Relaxed structures from a DFT study of Be on Si's site in ZrSiO4 (I41/amd)

They can include metastable forms and reference structures, such as a clean host or a free molecule. Learned potentials proposed many of the starting structures, and made any amorphous part.

A periodic cell (BeO64Si15Zr16), relaxed in HSE06 with forces of up to 0.25 eV/Å left:
96
Lattice="6.6226 -6.6226 5.988 6.6226 6.6226 5.988 -6.6226 -6.6226 5.988" pbc="T T T"
O -1.217 -1.658 2.648
O 1.209 -1.664 2.652
Si -0.006 -1.646 3.732
Zr 3.232 1.655 3.742
O 3.316 -2.886 4.165
O 3.297 -0.454 4.162
O 0.006 -2.856 4.816
O -0.047 -0.413 4.785
Zr 0.008 -4.96 5.24
Si 3.303 -1.665 5.239
O -4.532 -5.008 5.675
O -2.098 -4.963 5.661
O 2.112 -4.962 5.663
O 4.555 -5.015 5.695
O 2.104 1.654 5.712
O 4.53 1.651 5.674
O 2.083 -1.651 6.315
O 4.514 -1.671 6.317
Si -3.31 -4.972 6.745
Si 3.322 -4.973 6.748
Zr 6.622 -1.739 6.738
Zr -0.01 -1.641 6.748
Zr 6.618 4.873 6.724
Si 3.335 1.651 6.76
O -0.008 -6.174 7.146
O 6.662 -3.742 7.091
O -0.009 -3.74 7.157
O 6.618 0.415 7.16
O 6.62 2.842 7.161
O 6.659 -6.181 7.258
O -3.329 -6.194 7.808
O 3.31 -6.185 7.832
O 3.303 -3.758 7.827
O -3.313 -3.748 7.807
O 3.327 0.437 7.833
O 3.336 2.871 7.829
Zr -3.31 -8.278 8.234
Zr 3.305 -8.285 8.234
Si -0.036 -4.962 8.228
Be 6.759 -4.832 8.233
Zr 3.312 -1.656 8.234
Si 6.629 1.617 8.238
O -1.218 -8.264 8.634
O 1.216 -8.255 8.639
O 5.396 -1.675 8.658
O 7.842 -1.659 8.66
O -1.215 -1.637 8.665
O 1.216 -1.647 8.669
O 5.409 -4.93 9.212
O -1.237 -4.972 9.307
O 1.188 -4.97 9.306
O 5.417 1.646 9.321
O 7.849 1.645 9.31
O 7.849 -4.928 9.376
Si -0.004 -8.256 9.707
Zr 3.22 -4.972 9.743
Si 6.618 -1.656 9.722
Si -0.002 -1.635 9.748
Zr 3.317 1.645 9.745
Zr 9.949 1.645 9.72
O 9.932 -0.436 10.15
O 3.306 -9.496 10.155
O 3.322 -7.064 10.151
O 3.305 -2.882 10.155
O 9.939 -2.867 10.155
O 3.31 -0.448 10.153
O 0 -9.486 10.757
O -0.004 -7.061 10.795
O -0.004 -2.877 10.807
O 6.583 -2.878 10.792
O 6.628 -0.443 10.806
O 0.001 -0.439 10.851
Si 3.316 -8.28 11.231
Zr -0.035 -5.003 11.228
Zr 6.69 -4.956 11.204
Si 3.307 -1.661 11.228
Si 9.933 -1.652 11.225
Zr 0.011 -11.521 11.251
O 2.09 -4.972 11.648
O 4.528 -4.968 11.605
O 2.101 -8.274 12.301
O 4.532 -8.281 12.306
O 2.085 -1.662 12.301
O 4.519 -1.658 12.302
O 8.717 -1.662 12.301
O 11.15 -1.645 12.305
Si 3.332 -4.97 12.708
Zr 6.613 -1.65 12.711
O 6.636 -6.178 13.147
O 6.636 -3.739 13.147
O 3.33 -6.183 13.791
O 3.32 -3.752 13.787
Zr 3.308 -8.284 14.222
Si 6.632 -4.958 14.222
O 5.412 -4.954 15.298
O 7.851 -4.954 15.298

A periodic cell (BeO64Si15Zr16, charge -2), relaxed in HSE06 with forces of up to 0.22 eV/Å left:
96
Lattice="6.6226 -6.6226 5.988 6.6226 6.6226 5.988 -6.6226 -6.6226 5.988" pbc="T T T"
O -1.223 -1.658 2.676
O 1.223 -1.658 2.674
Si 0.001 -1.661 3.738
Zr 3.205 1.656 3.744
O 3.306 -2.877 4.165
O 3.306 -0.447 4.163
O 0 -2.883 4.811
O 0 -0.468 4.831
Zr 0.001 -4.969 5.241
Si 3.309 -1.659 5.237
O -4.499 -4.967 5.647
O 4.499 -4.967 5.65
O -2.084 -4.967 5.668
O 2.084 -4.968 5.669
O 2.089 1.655 5.686
O 4.524 1.655 5.667
O 2.095 -1.661 6.314
O 4.517 -1.661 6.316
Si -3.305 -4.967 6.741
Si 3.305 -4.968 6.742
Zr 6.622 -1.763 6.739
Zr 0.003 -1.639 6.739
Si 3.315 1.656 6.74
Zr 6.621 5.074 6.734
O 6.624 -6.19 7.131
O 6.623 -3.746 7.134
O 0 -6.184 7.16
O 0 -3.751 7.16
O 6.624 0.427 7.159
O 6.624 2.883 7.159
O -3.31 -6.19 7.803
O 3.31 -6.191 7.805
O -3.309 -3.744 7.804
O 3.309 -3.743 7.804
O 3.316 0.435 7.814
O 3.316 2.876 7.816
Zr -3.315 -8.272 8.24
Zr 3.314 -8.274 8.23
Si 0 -4.968 8.249
Be 6.624 -4.961 8.234
Zr 3.316 -1.66 8.235
Si 6.623 1.655 8.216
O -1.22 -8.276 8.652
O 1.221 -8.275 8.654
O -1.219 -1.661 8.652
O 1.22 -1.661 8.653
O 5.398 -1.655 8.663
O 7.847 -1.655 8.663
O -1.226 -4.967 9.308
O 1.225 -4.967 9.309
O 5.399 -4.966 9.338
O 7.846 -4.966 9.335
O 5.408 1.656 9.307
O 7.839 1.656 9.306
Si 0 -8.276 9.728
Zr 3.416 -4.967 9.727
Si 0.001 -1.66 9.729
Si 6.623 -1.651 9.725
Zr 3.295 1.654 9.726
Zr 9.953 1.654 9.731
O 3.318 -9.496 10.152
O 3.318 -7.073 10.15
O 3.316 -2.864 10.152
O 9.931 -2.863 10.151
O 3.316 -0.437 10.153
O 9.93 -0.438 10.153
O 0 -9.501 10.784
O 0 -7.068 10.801
O 0.001 -2.87 10.801
O 6.622 -2.842 10.82
O 0.001 -0.433 10.782
O 6.622 -0.43 10.798
Zr 6.627 -4.965 11.091
Si 3.315 -8.282 11.228
Zr -0.001 -4.969 11.229
Si 3.314 -1.653 11.227
Si 9.932 -1.653 11.228
Zr -0.002 -11.591 11.363
O 2.1 -4.968 11.654
O 4.535 -4.968 11.672
O 2.106 -8.283 12.306
O 4.53 -8.283 12.303
O 2.107 -1.652 12.307
O 4.529 -1.652 12.304
O 8.716 -1.651 12.302
O 11.141 -1.651 12.305
Si 3.308 -4.968 12.726
Zr 6.626 -1.674 12.729
O 6.623 -6.198 13.158
O 6.622 -3.738 13.158
O 3.308 -6.188 13.802
O 3.307 -3.748 13.802
Zr 3.306 -8.285 14.225
Si 6.624 -4.968 14.223
O 5.392 -4.968 15.285
O 7.854 -4.968 15.286

A periodic cell (BeO64Si15Zr16, charge -1, net moment 1 μB), relaxed in HSE06 with forces of up to 0.16 eV/Å left:
96
Lattice="6.6226 -6.6226 5.988 6.6226 6.6226 5.988 -6.6226 -6.6226 5.988" pbc="T T T"
O -1.221 -1.654 2.671
O 1.223 -1.654 2.672
Si 0.001 -1.665 3.736
Zr 3.218 1.653 3.742
O 3.31 -2.875 4.164
O 3.321 -0.449 4.163
O 0.001 -2.889 4.808
O 0.001 -0.475 4.834
Zr 0 -4.974 5.246
Si 3.316 -1.66 5.237
O -2.105 -4.972 5.659
O 2.107 -4.972 5.659
O -4.54 -4.925 5.676
O 4.542 -4.925 5.676
O 2.093 1.656 5.68
O 4.532 1.659 5.665
O 2.105 -1.66 6.316
O 4.536 -1.665 6.313
Si -3.317 -4.964 6.743
Si 3.318 -4.964 6.743
Zr 0.001 -1.651 6.722
Zr 6.624 -1.571 6.725
Si 3.319 1.658 6.736
Zr 6.624 5.057 6.738
O 6.624 -6.189 7.094
O 0.001 -3.761 7.147
O 0.001 -6.192 7.157
O 6.623 0.468 7.156
O 6.623 2.898 7.156
O 6.624 -3.756 7.252
O -3.31 -6.19 7.801
O 3.311 -6.19 7.801
O -3.322 -3.742 7.808
O 3.323 -3.742 7.808
O 3.324 0.438 7.813
O 3.314 2.872 7.818
Zr -3.314 -8.271 8.232
Zr 3.315 -8.271 8.234
Si 0.001 -4.973 8.24
Zr 3.311 -1.659 8.235
Si 6.623 1.693 8.23
Be 6.624 -5.111 8.304
O -1.219 -1.672 8.64
O 1.221 -1.672 8.639
O 5.41 -1.637 8.639
O 7.837 -1.637 8.64
O -1.216 -8.295 8.667
O 1.218 -8.295 8.667
O -1.222 -4.963 9.304
O 1.224 -4.963 9.304
O 5.397 -5.009 9.337
O 7.85 -5.009 9.337
O 5.406 1.663 9.307
O 7.841 1.663 9.308
Si 0.001 -8.301 9.745
Zr 3.407 -4.969 9.731
Si 0.001 -1.675 9.707
Si 6.623 -1.652 9.721
Zr 3.304 1.663 9.726
Zr 9.943 1.663 9.725
O 3.328 -2.857 10.146
O 9.919 -2.856 10.146
O 3.315 -9.498 10.152
O 3.304 -7.071 10.151
O 3.304 -0.429 10.156
O 9.944 -0.429 10.156
O 0 -9.5 10.845
O 0 -7.064 10.806
O 0 -2.867 10.795
O 6.623 -2.852 10.804
O 0.001 -0.444 10.755
O 6.624 -0.432 10.794
Zr 6.623 -4.974 11.107
Si 3.308 -8.283 11.225
Zr 0.001 -4.932 11.201
Si 3.317 -1.65 11.228
Si 9.93 -1.65 11.228
Zr 0.001 -11.655 11.267
O 2.092 -4.963 11.653
O 4.531 -4.966 11.669
O 2.089 -8.288 12.301
O 4.519 -8.283 12.304
O 2.102 -1.653 12.3
O 4.532 -1.65 12.305
O 8.715 -1.65 12.306
O 11.144 -1.653 12.3
Si 3.305 -4.965 12.724
Zr 6.623 -1.677 12.729
O 6.624 -6.205 13.149
O 6.624 -3.745 13.149
O 3.3 -6.185 13.802
O 3.31 -3.75 13.806
Zr 3.314 -8.282 14.222
Si 6.623 -4.975 14.205
O 5.404 -4.979 15.289
O 7.843 -4.979 15.289

A periodic cell (BeO64Si15Zr16, charge +2), relaxed in HSE06 with forces of up to 0.37 eV/Å left:
96
Lattice="6.6226 -6.6226 5.988 6.6226 6.6226 5.988 -6.6226 -6.6226 5.988" pbc="T T T"
O -1.196 -1.588 2.612
O 1.187 -1.591 2.616
Si -0.006 -1.627 3.727
Zr 3.295 1.656 3.774
O 3.297 -2.875 4.16
O 3.316 -0.444 4.167
O 0.003 -2.855 4.79
O -0.048 -0.414 4.798
Zr 0.009 -4.967 5.247
Si 3.312 -1.661 5.24
O -4.563 -4.967 5.633
O 4.572 -4.967 5.637
O -2.112 -4.967 5.661
O 2.119 -4.967 5.665
O 4.56 1.656 5.671
O 2.13 1.655 5.755
O 2.098 -1.65 6.324
O 4.542 -1.667 6.308
Si -3.343 -4.967 6.731
Si 3.35 -4.967 6.729
Zr -0.01 -1.667 6.73
Zr 6.62 -1.497 6.727
Zr 6.62 4.808 6.727
Si 3.368 1.656 6.776
O -0.006 -6.185 7.136
O -0.006 -3.749 7.136
O 6.626 -5.625 7.163
O 6.627 -4.308 7.162
O 6.62 0.462 7.158
O 6.62 2.85 7.158
O -3.361 -6.184 7.805
O 3.363 -6.174 7.821
O 3.363 -3.759 7.821
O -3.361 -3.75 7.805
O 3.382 0.435 7.844
O 3.382 2.877 7.844
Zr -3.304 -8.27 8.239
Zr 3.297 -8.276 8.235
Si -0.025 -4.967 8.206
Zr 3.297 -1.658 8.234
Si 6.627 1.656 8.261
O 5.426 -1.724 8.6
O 7.81 -1.721 8.604
O -1.213 -8.295 8.663
O 1.214 -8.285 8.668
Be 6.722 -4.965 8.652
O -1.213 -1.639 8.663
O 1.214 -1.649 8.668
O -1.226 -4.967 9.289
O 1.193 -4.967 9.286
O 5.422 1.656 9.329
O 7.839 1.656 9.319
O 5.394 -4.966 9.395
O 7.883 -4.966 9.501
Si -0.002 -8.285 9.739
Si 6.617 -1.684 9.715
Si -0.002 -1.649 9.739
Zr 3.348 1.656 9.741
Zr 9.909 1.656 9.721
Zr 3.214 -4.967 9.761
O 9.92 -0.436 10.148
O 3.321 -9.487 10.151
O 3.314 -7.055 10.154
O 3.314 -2.879 10.154
O 9.939 -2.867 10.155
O 3.321 -0.447 10.151
O -0.003 -7.046 10.798
O -0.003 -2.888 10.798
O 6.575 -2.897 10.787
O 6.626 -0.456 10.778
O 0 -9.478 10.865
O 0 -0.456 10.865
Zr 0.005 -11.59 10.98
Si 3.307 -8.275 11.232
Zr -0.024 -4.967 11.171
Si 3.307 -1.658 11.232
Si 9.934 -1.65 11.228
Zr 6.688 -4.967 11.306
O 2.062 -4.967 11.651
O 4.509 -4.967 11.662
O 2.072 -8.276 12.292
O 4.516 -8.28 12.316
O 2.072 -1.657 12.292
O 4.516 -1.653 12.316
O 8.72 -1.661 12.312
O 11.165 -1.644 12.296
Si 3.296 -4.967 12.729
Zr 6.613 -1.643 12.718
O 6.637 -6.198 13.13
O 6.637 -3.735 13.13
O 3.273 -6.185 13.806
O 3.273 -3.749 13.806
Zr 3.319 -8.286 14.227
Si 6.631 -4.967 14.16
O 5.415 -4.967 15.234
O 7.847 -4.967 15.235

A periodic cell (BeO64Si15Zr16, charge +1, net moment 1 μB), relaxed in DD-RSH-CAM with forces of up to 0.14 eV/Å left:
96
Lattice="6.6226 -6.6226 5.988 6.6226 6.6226 5.988 -6.6226 -6.6226 5.988" pbc="T T T"
O -1.185 -1.613 2.621
O 1.186 -1.613 2.621
Si 0 -1.641 3.734
Zr 3.25 1.656 3.775
O 3.306 -2.867 4.166
O 3.315 -0.455 4.163
O 0 -2.875 4.782
O 0 -0.474 4.839
Si 3.319 -1.658 5.242
Zr 0 -4.967 5.254
O -4.558 -4.967 5.626
O 4.558 -4.967 5.626
O -2.126 -4.967 5.661
O 2.126 -4.967 5.661
O 2.131 1.656 5.732
O 4.557 1.656 5.668
O 2.119 -1.662 6.329
O 4.547 -1.653 6.303
Si -3.349 -4.967 6.728
Si 3.35 -4.967 6.728
Zr 0.001 -1.662 6.719
Zr 6.623 -1.476 6.73
Zr 6.623 4.788 6.73
Si 3.359 1.656 6.759
O 0 -6.176 7.136
O 0 -3.758 7.136
O 6.623 -5.62 7.169
O 6.624 -4.321 7.17
O 6.623 0.468 7.157
O 6.623 2.844 7.157
O -3.366 -6.178 7.798
O 3.367 -6.178 7.798
O -3.366 -3.755 7.798
O 3.367 -3.755 7.798
O 3.368 0.443 7.834
O 3.368 2.868 7.834
Zr -3.303 -8.266 8.239
Zr 3.304 -8.266 8.238
Si 0 -4.967 8.215
Zr 3.304 -1.668 8.238
Si 6.623 1.656 8.257
O 5.438 -1.698 8.609
O 7.808 -1.699 8.609
O -1.208 -8.295 8.665
O 1.209 -8.295 8.665
Be 6.623 -4.964 8.694
O -1.208 -1.639 8.664
O 1.208 -1.639 8.664
O -1.209 -4.967 9.286
O 1.209 -4.967 9.286
O 5.42 1.656 9.316
O 7.826 1.656 9.316
O 5.385 -4.966 9.478
O 7.861 -4.966 9.478
Si 0 -8.29 9.733
Si 6.623 -1.67 9.722
Si 0 -1.644 9.733
Zr 3.345 1.656 9.728
Zr 9.901 1.656 9.728
Zr 3.374 -4.967 9.762
O 3.317 -9.489 10.154
O 3.309 -7.078 10.151
O 3.308 -2.856 10.151
O 9.938 -2.856 10.151
O 3.317 -0.444 10.154
O 9.929 -0.444 10.154
O 0 -7.06 10.794
O 0 -2.873 10.794
O 6.623 -2.837 10.827
O 6.623 -0.436 10.77
O 0 -9.477 10.856
O 0 -0.457 10.854
Zr 0 -11.59 10.982
Zr 0 -4.967 11.138
Si 3.304 -8.281 11.23
Zr 6.623 -4.967 11.241
Si 3.304 -1.652 11.23
Si 9.942 -1.652 11.23
O 2.067 -4.967 11.656
O 4.492 -4.967 11.72
O 2.076 -8.275 12.291
O 4.504 -8.285 12.317
O 2.076 -1.658 12.291
O 11.17 -1.658 12.291
O 4.504 -1.649 12.317
O 8.742 -1.649 12.317
Si 3.264 -4.967 12.747
Zr 6.623 -1.649 12.707
O 6.623 -6.193 13.123
O 6.623 -3.74 13.123
O 3.255 -6.179 13.822
O 3.255 -3.754 13.822
Si 6.623 -4.967 14.145
Zr 3.32 -8.291 14.226
O 5.418 -4.967 15.231
O 7.828 -4.967 15.231

A periodic cell (BeO64Si15Zr16, net moment 2 μB), relaxed in DD-RSH-CAM with forces of up to 0.27 eV/Å left:
96
Lattice="6.6226 -6.6226 5.988 6.6226 6.6226 5.988 -6.6226 -6.6226 5.988" pbc="T T T"
O -1.209 -1.654 2.647
O 1.203 -1.671 2.65
Si -0.003 -1.643 3.73
Zr 3.231 1.659 3.745
O 3.316 -2.876 4.165
O 3.297 -0.46 4.162
O 0.003 -2.847 4.813
O -0.035 -0.419 4.785
Zr 0.01 -4.958 5.24
Si 3.304 -1.664 5.24
O -4.524 -5.006 5.669
O -2.107 -4.966 5.662
O 2.12 -4.965 5.667
O 4.548 -5.003 5.694
O 2.112 1.652 5.715
O 4.524 1.65 5.675
O 2.092 -1.652 6.315
O 4.508 -1.671 6.317
Si -3.314 -4.971 6.743
Si 3.324 -4.971 6.75
Zr 6.627 -1.737 6.734
Zr -0.007 -1.645 6.745
Zr 6.621 4.865 6.718
Si 3.336 1.651 6.762
O -0.009 -6.166 7.146
O 6.673 -3.743 7.081
O 6.668 -6.177 7.248
O -0.009 -3.751 7.156
O 6.616 0.423 7.161
O 6.616 2.832 7.161
O -3.335 -6.184 7.81
O 3.314 -6.177 7.833
O -3.313 -3.756 7.805
O 3.297 -3.765 7.829
O 3.329 0.443 7.833
O 3.336 2.864 7.829
Zr -3.314 -8.282 8.234
Zr 3.304 -8.286 8.234
Si -0.038 -4.962 8.229
Be 6.774 -4.816 8.234
Zr 3.308 -1.66 8.234
Si 6.629 1.617 8.239
O -1.212 -8.261 8.635
O 1.209 -8.254 8.638
O 1.206 -1.651 8.668
O 5.407 -1.681 8.657
O 7.835 -1.658 8.663
O -1.207 -1.642 8.663
O 5.414 -4.922 9.22
O -1.232 -4.974 9.307
O 1.178 -4.974 9.306
O 5.425 1.646 9.322
O 7.84 1.646 9.311
O 7.848 -4.917 9.387
Si -0.004 -8.255 9.706
Zr 3.21 -4.969 9.749
Si 6.62 -1.659 9.725
Si -0.003 -1.641 9.746
Zr 3.315 1.646 9.742
Zr 9.945 1.648 9.723
O 3.307 -9.487 10.156
O 3.32 -7.069 10.15
O 3.305 -2.876 10.155
O 9.94 -2.859 10.154
O 3.313 -0.457 10.153
O 9.934 -0.442 10.152
O -0.003 -9.479 10.753
O -0.005 -7.067 10.793
O -0.006 -2.877 10.806
O 6.584 -2.869 10.799
O -0.002 -0.452 10.846
O 6.625 -0.452 10.805
Zr 0.011 -11.518 11.244
Si 3.316 -8.278 11.231
Zr -0.041 -5.009 11.228
Zr 6.695 -4.957 11.211
Si 3.305 -1.662 11.228
Si 9.935 -1.652 11.225
O 2.091 -4.974 11.65
O 4.516 -4.97 11.61
O 2.109 -8.273 12.301
O 4.526 -8.279 12.304
O 2.092 -1.663 12.3
O 4.511 -1.654 12.303
O 8.726 -1.66 12.3
O 11.144 -1.648 12.306
Si 3.327 -4.971 12.71
Zr 6.614 -1.653 12.714
O 6.637 -6.173 13.149
O 6.637 -3.748 13.147
O 3.326 -6.175 13.793
O 3.317 -3.761 13.788
Zr 3.307 -8.284 14.222
Si 6.631 -4.959 14.222
O 5.418 -4.954 15.295
O 7.842 -4.954 15.297

A periodic cell (BeO64Si15Zr16, charge -2), relaxed in DD-RSH-CAM with forces of up to 0.13 eV/Å left:
96
Lattice="6.6226 -6.6226 5.988 6.6226 6.6226 5.988 -6.6226 -6.6226 5.988" pbc="T T T"
O -1.216 -1.653 2.673
O 1.217 -1.653 2.674
Si 0 -1.662 3.736
Zr 3.206 1.655 3.746
O 3.307 -2.867 4.165
O 3.302 -0.459 4.163
O 0.001 -2.875 4.809
O 0.001 -0.475 4.828
Zr -0.001 -4.967 5.238
Si 3.307 -1.66 5.241
O 4.492 -4.967 5.65
O -4.492 -4.967 5.651
O -2.092 -4.968 5.671
O 2.093 -4.968 5.67
O 2.1 1.655 5.684
O 4.519 1.655 5.669
O 2.099 -1.66 6.315
O 4.51 -1.666 6.317
Si -3.305 -4.968 6.743
Si 3.306 -4.967 6.743
Zr 6.624 -1.761 6.733
Zr -0.001 -1.637 6.739
Si 3.317 1.655 6.739
Zr 6.624 5.072 6.734
O 6.623 -6.189 7.115
O 6.623 -3.747 7.119
O 0.001 -6.176 7.158
O 0.001 -3.759 7.158
O 6.623 0.44 7.161
O 6.623 2.87 7.16
O -3.314 -6.183 7.806
O 3.315 -6.183 7.806
O -3.314 -3.752 7.806
O 3.315 -3.752 7.806
O 3.316 0.443 7.815
O 3.316 2.868 7.814
Zr -3.316 -8.274 8.231
Zr 3.317 -8.274 8.236
Si 0 -4.967 8.247
Be 6.624 -4.963 8.233
Zr 3.316 -1.66 8.235
Si 6.623 1.655 8.222
O -1.212 -8.274 8.653
O 1.213 -8.274 8.652
O -1.213 -1.662 8.653
O 1.213 -1.662 8.652
O 5.408 -1.66 8.662
O 7.839 -1.66 8.662
O -1.215 -4.967 9.307
O 1.216 -4.967 9.307
O 5.413 1.655 9.309
O 7.833 1.655 9.309
O 5.402 -4.966 9.352
O 7.844 -4.966 9.352
Si 0.001 -8.273 9.728
Zr 3.417 -4.967 9.738
Si 0 -1.663 9.727
Si 6.623 -1.65 9.725
Zr 3.293 1.655 9.729
Zr 9.954 1.655 9.726
O 3.316 -9.491 10.154
O 3.321 -7.081 10.151
O 3.321 -2.853 10.151
O 9.925 -2.854 10.151
O 3.316 -0.445 10.153
O 9.93 -0.445 10.153
O 0 -9.491 10.784
O 0 -7.071 10.798
O 0 -2.864 10.798
O 6.624 -2.837 10.817
O 0 -0.445 10.783
O 6.623 -0.437 10.797
Zr 6.622 -4.967 11.088
Si 3.316 -8.283 11.227
Zr 0.001 -4.968 11.228
Si 3.316 -1.652 11.228
Si 9.93 -1.652 11.228
Zr 0.001 -11.591 11.368
O 2.104 -4.968 11.659
O 4.524 -4.968 11.674
O 2.114 -8.288 12.304
O 4.524 -8.283 12.302
O 4.524 -1.651 12.302
O 8.723 -1.651 12.303
O 2.113 -1.646 12.304
O 11.132 -1.646 12.305
Si 3.306 -4.968 12.729
Zr 6.622 -1.676 12.727
O 6.624 -6.196 13.164
O 6.624 -3.74 13.164
O 3.307 -6.181 13.803
O 3.307 -3.754 13.803
Zr 3.307 -8.283 14.22
Si 6.623 -4.968 14.222
O 5.395 -4.967 15.281
O 7.851 -4.967 15.28

A periodic cell (BeO64Si15Zr16, charge -1, net moment 1 μB), relaxed in DD-RSH-CAM with forces of up to 0.27 eV/Å left:
96
Lattice="6.6226 -6.6226 5.988 6.6226 6.6226 5.988 -6.6226 -6.6226 5.988" pbc="T T T"
O -1.214 -1.655 2.672
O 1.215 -1.655 2.673
Si 0.001 -1.668 3.737
Zr 3.213 1.652 3.744
O 3.311 -2.868 4.165
O 3.317 -0.457 4.163
O 0.001 -2.884 4.808
O 0.001 -0.486 4.835
Zr 0 -4.975 5.247
Si 3.317 -1.66 5.237
O -2.115 -4.971 5.66
O 2.117 -4.971 5.66
O -4.536 -4.93 5.674
O 4.538 -4.93 5.674
O 2.105 1.656 5.682
O 4.527 1.66 5.667
O 2.114 -1.661 6.316
O 4.529 -1.659 6.311
Si -3.321 -4.965 6.742
Si 3.323 -4.965 6.742
Zr 0 -1.65 6.721
Zr 6.624 -1.557 6.721
Si 3.322 1.658 6.738
Zr 6.624 5.056 6.739
O 6.623 -6.191 7.086
O 0.001 -3.769 7.146
O 0.001 -6.184 7.156
O 6.623 0.477 7.155
O 6.623 2.89 7.156
O 6.623 -3.762 7.254
O -3.315 -6.183 7.801
O 3.316 -6.182 7.801
O -3.331 -3.75 7.807
O 3.332 -3.751 7.807
O 3.325 0.446 7.815
O 3.316 2.865 7.82
Zr -3.313 -8.271 8.232
Zr 3.314 -8.271 8.234
Si 0.001 -4.973 8.238
Zr 3.312 -1.66 8.235
Si 6.623 1.694 8.23
Be 6.624 -5.126 8.312
O -1.212 -1.671 8.639
O 1.214 -1.671 8.639
O 5.417 -1.633 8.637
O 7.83 -1.633 8.638
O -1.209 -8.293 8.667
O 1.21 -8.293 8.667
O -1.213 -4.962 9.303
O 1.215 -4.962 9.302
O 5.414 1.665 9.307
O 7.833 1.665 9.308
O 5.402 -5.017 9.352
O 7.844 -5.017 9.352
Si 0.001 -8.298 9.744
Zr 3.411 -4.97 9.734
Si 0.001 -1.676 9.704
Si 6.623 -1.65 9.719
Zr 3.304 1.664 9.727
Zr 9.943 1.664 9.725
O 3.33 -2.848 10.145
O 9.917 -2.848 10.146
O 3.313 -9.491 10.153
O 3.307 -7.08 10.151
O 3.304 -0.436 10.155
O 9.943 -0.436 10.156
O 0 -9.487 10.844
O 0.001 -7.068 10.806
O 0 -2.859 10.792
O 6.624 -2.843 10.801
O 0.001 -0.452 10.752
O 6.624 -0.438 10.792
Zr 6.623 -4.974 11.105
Si 3.308 -8.283 11.225
Zr 0.001 -4.924 11.195
Si 3.318 -1.649 11.228
Si 9.929 -1.649 11.228
Zr 0.002 -11.661 11.262
O 2.097 -4.962 11.656
O 4.52 -4.966 11.671
O 2.095 -8.282 12.299
O 4.511 -8.283 12.303
O 2.11 -1.65 12.299
O 8.722 -1.65 12.305
O 11.137 -1.65 12.3
O 4.525 -1.65 12.305
Si 3.303 -4.964 12.726
Zr 6.623 -1.678 12.728
O 6.624 -6.201 13.151
O 6.624 -3.749 13.152
O 3.299 -6.177 13.803
O 3.308 -3.757 13.808
Zr 3.312 -8.282 14.221
Si 6.623 -4.975 14.203
O 5.412 -4.982 15.287
O 7.835 -4.982 15.287

A periodic cell (BeO64Si15Zr16, charge +2), relaxed in DD-RSH-CAM with forces of up to 0.21 eV/Å left:
96
Lattice="6.6226 -6.6226 5.988 6.6226 6.6226 5.988 -6.6226 -6.6226 5.988" pbc="T T T"
O -1.189 -1.588 2.613
O 1.181 -1.601 2.617
Si -0.006 -1.625 3.727
Zr 3.291 1.656 3.777
O 3.301 -2.867 4.161
O 3.317 -0.45 4.166
O 0.002 -2.846 4.791
O -0.046 -0.418 4.797
Zr 0.008 -4.967 5.245
Si 3.312 -1.659 5.239
O -4.554 -4.967 5.629
O 4.566 -4.967 5.641
O -2.12 -4.967 5.663
O 2.126 -4.967 5.664
O 4.555 1.656 5.675
O 2.14 1.656 5.765
O 4.537 -1.659 6.306
O 2.106 -1.649 6.323
Si -3.344 -4.967 6.73
Si 3.349 -4.967 6.73
Zr -0.011 -1.669 6.725
Zr 6.621 -1.474 6.725
Zr 6.621 4.786 6.725
Si 3.373 1.656 6.782
O -0.009 -6.175 7.136
O -0.009 -3.759 7.135
O 6.642 -5.619 7.17
O 6.644 -4.319 7.17
O 6.617 0.471 7.161
O 6.617 2.841 7.16
O -3.363 -6.177 7.804
O 3.353 -6.168 7.821
O -3.364 -3.757 7.804
O 3.353 -3.766 7.821
O 3.382 0.443 7.849
O 3.383 2.868 7.849
Zr -3.306 -8.272 8.236
Zr 3.298 -8.275 8.235
Si -0.033 -4.967 8.207
Zr 3.298 -1.659 8.235
Si 6.628 1.656 8.263
O 5.434 -1.723 8.601
O 7.803 -1.711 8.605
O -1.207 -8.293 8.66
O 1.205 -8.283 8.665
Be 6.755 -4.963 8.652
O 1.205 -1.651 8.665
O -1.207 -1.641 8.66
O -1.222 -4.967 9.292
O 1.177 -4.967 9.288
O 5.43 1.656 9.331
O 7.833 1.656 9.318
O 5.402 -4.965 9.378
O 7.888 -4.966 9.523
Si -0.003 -8.285 9.735
Si 6.617 -1.686 9.715
Si -0.003 -1.649 9.735
Zr 3.353 1.656 9.745
Zr 9.905 1.656 9.721
Zr 3.194 -4.967 9.765
O 9.923 -0.444 10.149
O 3.319 -9.476 10.153
O 3.309 -7.058 10.153
O 3.309 -2.876 10.153
O 9.939 -2.861 10.154
O 3.319 -0.458 10.153
O -0.005 -7.051 10.794
O -0.005 -2.882 10.795
O 6.576 -2.893 10.785
O 6.625 -0.465 10.778
O -0.001 -9.472 10.857
O -0.001 -0.461 10.856
Zr 0.005 -11.59 10.977
Si 3.305 -8.271 11.231
Zr -0.031 -4.967 11.171
Si 3.305 -1.663 11.231
Si 9.935 -1.652 11.227
Zr 6.703 -4.967 11.315
O 2.063 -4.967 11.652
O 4.497 -4.967 11.656
O 2.076 -8.268 12.289
O 4.507 -8.279 12.316
O 2.076 -1.665 12.289
O 4.507 -1.655 12.316
O 8.728 -1.661 12.311
O 11.159 -1.652 12.294
Si 3.296 -4.967 12.726
Zr 6.612 -1.642 12.713
O 6.639 -6.189 13.131
O 6.639 -3.745 13.13
O 3.277 -6.176 13.806
O 3.277 -3.758 13.805
Zr 3.316 -8.285 14.224
Si 6.632 -4.967 14.161
O 5.425 -4.967 15.236
O 7.836 -4.967 15.239
